Q: What does GGA-PBEsol give for cubic PuZn2 [Fd-3m]?
A: The cell volume per atom is 17.8 Å^3/atom.
Measurements on PuZn2 (Fd-3m) find a volume of 19.47 Å³/atom (diffraction).

Task: estimate the r²SCAN result for Zr3Nb5Si8 [Pm].
Answer: cell volume per atom 16.1 Å^3/atom

Task: estimate the r²SCAN result for hexagonal Y3Pt2Ag3 [P-62m].
Answer: electronic DOS in a window of about ±0.2 eV centered on the Fermi energy 0.657 states/eV per atom

Q: What does MACE-MPA-0 (machine-learned potential) give for monoclinic Hf4Pd3Au [Pm]?
A: The lowest q = 0 optical phonon frequency ν_opt (minus sign if imaginary) is 53.49 cm⁻¹.

Task: estimate the LDA result for orthorhombic V2MoSi [Ama2].
Answer: electronic DOS in a window of about ±0.2 eV centered on the Fermi energy 0.788 states/eV per atom

Task: estimate the MS2 result for IrNi3Ge2Si2 [Amm2].
Answer: theoretical energy band gap 0.00 eV

Q: What does HSE03+SOC give for monoclinic TiRh2Al5 [Cm] (uniaxially strained by +0.8% along [001])?
A: The electronic DOS in a window of about ±0.2 eV centered on the Fermi energy is 0.403 states/eV per atom.

Q: What does GGA-PBEsol give for orthorhombic AlNbO4 [P2_12_12] (+0.5% (100) biaxial strain)?
A: The longest Al–neighbour distance in the first coordination sphere is 1.993 angstrom and the lattice strain Δd/d_0 of the (100) planes is -0.524 %.

Q: What does SCAN+rVV10 give for trigonal SrMnWO6 [P312]?
A: The ΔE_f is -2.62 eV per atom.

Task: estimate the EAM (force field) result for tetragonal Ag8Ni [I4/mmm].
Answer: K_0 112 GPa

Task: estimate the MACE-MPA-0 (machine-learned potential) result for tetragonal Au2AgSn [P4/mmm].
Answer: Hill shear modulus 12.55 GPa, Hill Young's modulus E_H 35.86 GPa, elastic constant C11 85.16 GPa, elastic constant C12 78.59 GPa, elastic constant C13 77.45 GPa and elastic constant C33 128.5 GPa

Q: What does GGA-PBEsol give for hexagonal VO [P-62m]?
A: The electronic DOS in a window of about ±0.2 eV centered on the Fermi energy is 1.044 states/eV per atom, the spin polarisation of the electronic states near the Fermi level is 21.06 % and the largest on-site spin moment is 0.690 μB.

Task: estimate the GGA-PBEsol result for Pb5Se4Te [Immm].
Answer: cell volume per atom 29.4 Å^3/atom

Q: What does PET-OMAD-S (machine-learned potential) give for Ta5Nb2 [I4/mmm]?
A: The lowest q = 0 optical phonon frequency ν_opt (minus sign if imaginary) is 39.34 cm⁻¹.

Task: estimate the rev-vdW-DF2 result for orthorhombic N [Immm] (remark: doubtful: it relaxed to a cell whose proportions differ from the given one's by over 8%).
Answer: direction-averaged hole mass m_h (harmonic mean) 6.117 m_e

Task: estimate the HSE result for monoclinic Na5AgAs2S8 [Pm] (uniaxially strained by -1.5% along [010]).
Answer: theoretical E_g^dir 2.991 eV

Task: estimate the LDA result for tetragonal Mg3WPd12 [P4/mmm].
Answer: electronic DOS in a window of about ±0.4 eV centered on the Fermi energy 0.723 states/eV per atom

Q: What does MACE-MPA-0 (machine-learned potential) give for Sn8GaN4 [I4/m]?
A: The cell volume per atom is 21.4 Å^3/atom.

Q: What does GGA-PBEsol give for hexagonal Fe4InGaN2 [P-6m2]?
A: The elastic constant C13 is 119.0 GPa, the elastic constant C33 is 298.2 GPa, the elastic constant C44 is 73.84 GPa, the largest on-site spin moment is 0.817 μB, the Poisson's ratio ν_H in the Hill approximation is 0.306 and the polycrystalline longitudinal sound velocity is 6.070 km s⁻¹.

Task: estimate the HSE12s result for L12 PuPt3 (remark: doubtful).
Answer: magnetic moment per atom 1.05 μB per atom

Q: What does r²SCAN give for PbCr3SnO9 [Cc]?
A: The magnetic moment per atom is 0.29 μB per atom.

Q: What does SevenNet-l3i5 (machine-learned potential) give for rhombohedral NiCo4Ge2 [R-3m] (+0.75% (0001) biaxial strain)?
A: The cell volume per atom is 12.5 Å^3/atom.

Task: estimate the HSE result for Ga5NP4 [Imm2].
Answer: theoretical energy band gap 1.11 eV

Q: What does r²SCAN give for monoclinic OsSe4 [C2/m]?
A: The mean bond length between the Os site and its 6 nearest neighbours is 2.486 angstrom.